Computed values

| Crystal | Space group | Method | Calculated electronic band gap [eV] | experiment |
|---|---|---|---|---|
| Hf4Ga2C3 | R-3m | DFT (r2SCAN) | 0.00 | - |
| lithium cadmium chloride Li2CdCl4 | #166 | hybrid DFT (HSE06) | 4.11 | - |
| sodium hexachloroplumbate(IV) | #149 | hybrid DFT (HSE06) | 2.55 | - |
| Tl3TaS4 | I-43m | hybrid DFT (HSE06) | 3.23 | band gap = 2.7 eV (optical absorption edge) |